Calculated properties

Compound, Symmetry, Case, Functional, Result, experimental value
AcAsS, "P2_1/m, No. 11", -, r2SCAN, density 6.93 g/cm³; energy above competing phases -84 meV/atom; cohesive energy 5.01 eV/atom, -
VNiPt, "Ama2, No. 40", (100)-oriented surface, r2SCAN, surface energy 2.11 J/m2, -
monoclinic Ta6S, -, (10-1)-oriented surface, r2SCAN, surface energy 2.22 J/m2, -
Sr2BiSbO6, "P2_1/c, No. 14", -, G0W0 from r²SCAN, calculated band gap by G0W0 3.68 eV, -
SbSe2, "C2/m, No. 12", -, r²SCAN+rVV10, bulk modulus 31 GPa, -
Zr5Ge4, "Cmce, No. 64", -, r2SCAN, largest atomic moment 0.12 μB; magnetisation 0.07 T; size of the spin polarisation at Fermi level 14 %; lead of parallel spins over the best other order 5 meV per magnetic atom, -
Ba2Cu2ThSe5, "C2/m, No. 12", -, HSE06, volume 27.0 Å³/atom, -
KGdO2, "R-3m, No. 166", -, "PBEsol, at the ground state's structure", estimated depth of Ce³⁺'s 5d level below the conduction band 0.37 eV, -
Hg2In4Sn2SeS11, "C2/m, No. 12", -, HSE06, calculated least direct gap 1.67 eV, -
LaInSe, P4/nmm, (112) surface, r²SCAN+rVV10, surface energy 0.69 J/m2, -
Cu8OsSi3Se12, "P1, No. 1", -, r²SCANh, magnetic moment 0.00 μB/atom, -
Rh2HfSn, "P6_3/mmc, No. 194", -, r2SCAN, volume 17.7 Å³/atom, -
TlAlW2O8, "P-3m1, No. 164", -, r²SCAN+rVV10, density 6.24 g/cm³; energy above competing phases 45 meV/atom; cohesive energy 6.17 eV/atom, -
Tl2TiO5, Pnma, -, r2SCAN, formation energy -1.75 eV/atom, -
CaLu5Sc5SiO18, Pc, -, r²SCAN0, formation energy -3.74 eV/atom, -
RbSc7Ta2B16O2, "R-3m, No. 166", (0001)-oriented surface, r²SCAN+rVV10, work function 2.73 eV, -
wollastonite (CaSiO3), "P-1, No. 2", -, HSE06, calculated least direct gap 6.84 eV, -
Cd6GeTe8, "P-42m, No. 111", -, r²SCAN+rVV10, volume 34.4 Å³/atom, -
Y4Hf5N10, "R-3m, No. 166", (0001)-oriented surface, PBEsol, work function 4.64 eV, -
PtRhO4, P2/m, -, r2SCAN, formation energy -0.78 eV/atom, -
V3O, "C2/m, No. 12", -, r2SCAN, density 6.24 g/cm³; energy above competing phases 42 meV/atom; cohesive energy 5.34 eV/atom; states at Fermi level 0.41 per eV per atom, -
FeNiP6, "C2/m, No. 12", -, the RPA on the rivals' mixture (on r²SCAN's orbitals), energy above the rivals' mixture by the RPA -15 meV per atom, -
Hf2TlSi2Sb2, "I4/mmm, No. 139", -, r2SCAN, volume 23.2 Å³/atom, -
WIr, P4/mmm, -, r2SCAN, formation energy -0.29 eV/atom, -
Ge2WN4, "P6_3/mmc, No. 194", -, HSE06, calculated band gap 1.52 eV, -
CaSn2O5, Cmcm, -, HSE06, calculated band gap 3.29 eV, -
Fe5Pt3, P4/mmm, -, r2SCAN, density 13.60 g/cm³; cohesive energy 5.17 eV/atom; states at Fermi level 0.611 per eV per atom, -
Li8InO6, "R-3, No. 148", -, r2SCAN, elongation of the equilibrium shape 1; flatness of the equilibrium shape 1.22; share of the equilibrium shape on its main form of face 52 %; mean surface energy of the equilibrium shape 0.69 J/m²; formation energy of a 5 nm particle -1.802 eV per atom; sphericity of the equilibrium shape 0.90, -
V3Ni9Cu2, "Cmmm, No. 65", -, r2SCAN, density 8.75 g/cm³; cohesive energy 4.70 eV/atom; states at Fermi level 0.554 per eV per atom, -
RbYTi2O6, "P4/mmm, No. 123", -, PBEsol, shear modulus 37 GPa; Young's modulus 97 GPa, -
Hf2GeTe2, "P-3c1, No. 165", -, r²SCAN+rVV10, density 8.55 g/cm³; energy above competing phases 29 meV/atom; cohesive energy 5.34 eV/atom; states at Fermi level 0.26 per eV per atom, -
TeO3, Fd-3m, -, r²SCAN+rVV10, volume 15.6 Å³/atom, TeO3 (R-3c): volume = 11.35 Å³/atom (diffraction)